First-principles data

orthorhombic Sc$_6$Mn$_6$OsGa$_{16}$ (space group No. 71)
functional: PBE
formation energy: -0.30 eV atom⁻¹

rhombohedral In$_2$Ga$_2$AlAs$_5$ (space group No. 160), applied [11$\bar{2}$0]–[1$\bar{1}$00] shear of +2.4%
functional: PET-MAD-S 1.6 (machine-learned potential)
elastic strain energy: 1.621 meV/atom
shearing stress (τ): 0.856 GPa

calcite-type VBO3 (space group R-3c), no spin
functional: rSCAN
density of electronic states g(E) within roughly 0.2 eV on either side of the Fermi level: 1.382 states/eV per atom

rhombohedral Rb$_2$Co$_3$SnF$_{12}$ (space group No. 166)
functional: PBE+U
formation energy: -2.67 eV atom⁻¹

Fe5NiO8 (space group F-43m)
functional: PBE
mean atomic volume: 10.5 Å³ per atom

LiSbTe2 (space group R-3m)
functional: PBEsol
incompressibility: 35 GPa

tetragonal hafnium germanate (space group No. 123)
functional: r2SCAN
mean atomic volume: 9.9 Å³ per atom
measured: HfGeO4 (I41/a): volume 10.34 Å³/atom (diffraction)

SiGe (space group P3m1)
functional: WC
mean atomic volume: 21.4 Å³ per atom

orthorhombic SbI$_4$ (space group No. 74)
functional: PBE+D3(BJ)
unit cell dimension a: 8.413 Å
b: 8.540 Å
c: 10.71 Å
mass density: 5.431 g cm⁻³
average nearest-neighbor distance: 3.015 Å

tetragonal MnCuCd$_2$ (space group No. 123), biaxially strained by +1.2% in the (001) plane
functional: PBE
unit cell dimension a: 3.133 Å
c: 7.048 Å
mass density: 8.242 g cm⁻³
average nearest-neighbor distance: 2.802 Å
shortest Mn–neighbor distance in the first coordination shell: 2.889 Å
longest Mn bond length in the first coordination shell: 3.133 Å

trigonal PbTaAsO$_6$ (space group No. 149)
functional: MACE-MPA-0 (machine-learned potential)
isotropic shear modulus μ (Hill approximation): 41.75 GPa
Young's modulus (Voigt–Reuss–Hill average): 108.7 GPa
elastic modulus C$_{11}$: 206.9 GPa
elastic modulus C$_{12}$: 99.04 GPa
elastic modulus C$_{13}$: 43.18 GPa
elastic modulus C$_{33}$: 106.6 GPa

cubic perovskite rubidium germanium iodide
functional: r2SCAN
mean atomic volume: 41.7 Å³ per atom
measured: volume 43.07 Å³/atom (diffraction)

triclinic Na$_2$H$_4$NiSe$_2$O$_{10}$ (space group No. 2), biaxially strained by +1% in the (100) plane
functional: PBE
highest spin magnetic moment among all atomic sites: 1.607 Bohr magnetons
elastic strain energy: 0.294 meV/atom
average in-plane stress (tensile positive): 0.726 GPa

Li₂TiMoO₆ (space group R3)
functional: PBE
remark: doubtful
average electron effective mass: 2.48 m_e

rhombohedral RbYF$_4$ (space group No. 166)
functional: PET-MAD-S 1.6+D3(BJ) (machine-learned potential)
formation energy: -4.04 eV atom⁻¹

tetragonal Cu$_2$PdH$_2$ (space group No. 139)
functional: WC
density of electronic states g(E) within roughly 0.2 eV on either side of the Fermi level: 0.232 states/eV per atom

LaScAl2O6 (space group P4/mmm)
functional: SevenNet-l3i5 (machine-learned potential)
formation energy: -3.06 eV atom⁻¹

SnPb3C2Ge2 (space group P3m1)
functional: PBE
formation energy: 0.92 eV atom⁻¹

tetragonal Hf$_2$SnTiO$_8$ (space group No. 121)
functional: LDA
remark: doubtful: it includes the strain energy of another functional's geometry
formation energy: -3.21 eV atom⁻¹

CsHgBr3 (space group P63mc)
functional: PBE+D3(BJ)
theoretical E$_g$^dir: 1.676 eV
measured: CsHgBr3 (trigonal noncentrosymmetric, P32): band gap 3.0 eV (powder, UV-vis diffuse reflectance)

tetragonal YSc$_2$AlN$_4$ (space group No. 139)
functional: PBEsol
isotropic shear modulus μ (Hill approximation): 141.0 GPa
Young's modulus (Voigt–Reuss–Hill average): 343.1 GPa
elastic modulus C$_{11}$: 356.3 GPa
elastic modulus C$_{12}$: 91.44 GPa
elastic modulus C$_{13}$: 123.7 GPa

orthorhombic manganese silicon nitride (space group No. 33), +1% (010) biaxial strain, out-of-plane dimension fixed
functional: PET-OMat-S (machine-learned potential)
elastic strain energy: 3.099 meV/atom
average in-plane stress (tensile positive): 4.423 GPa

AlBN2 (space group P3m1), at 5 GPa
functional: HSE06@PBE
theoretical E$_g$^dir: 6.312 eV

CaCd2P2 (space group P-3m1), on the lattice of CaCd2As2
functional: HSE06@PBE
theoretical E$_g$^dir: 1.095 eV
measured: unstrained CaCd2P2 (P-3m1): band gap 1.58 eV (powder, photoluminescence)

natisite-type Li$_2$TiGeO$_5$, P = 15 GPa
functional: PBEsol
remark: doubtful
average electron effective mass: 2.32 m_e

α-nickel monosulfide (space group No. 194), applied [11$\bar{2}$0]–[1$\bar{1}$00] shear of +3.6%
functional: r2SCAN
density of electronic states g(E) within roughly 0.2 eV on either side of the Fermi level: 0.620 states/eV per atom
average electron speed at the Fermi level: 3.319 10⁵ m/s
elastic strain energy: 1.024 meV/atom
shearing stress (τ): 0.761 GPa

In2GeSiO7 (space group Cm), -3% uniaxial strain along [100], other dimensions held
functional: HSE06@PBE
theoretical E$_g$^dir: 4.604 eV

orthorhombic lead zirconium oxide (space group No. 38), biaxially strained by +1.5% in the (100) plane
functional: PET-MAD-S 1.6 (machine-learned potential)
elastic strain energy: 4.782 meV/atom
average in-plane stress (tensile positive): 3.304 GPa

orthorhombic TiRuIr$_2$O$_8$ (space group No. 47), biaxially strained by +1% in the (001) plane
functional: PBE
longest Ru bond length in the first coordination shell: 2.000 Å
(001) out-of-plane strain: -0.501 %

orthorhombic WMoGeSi$_3$ (space group No. 38)
functional: PET-OMat-S (machine-learned potential)
formation energy: -0.29 eV atom⁻¹

Y$_2$Te$_2$Se, atomically thin sheet
functional: HSE06
ionisation energy: 6.27 eV

monoclinic ordered ScCl$_{1.5}$Br$_{1.5}$ (space group No. 6)
functional: PBEsol
remark: doubtful
unit cell dimension a: 8.775 Å
c: 8.941 Å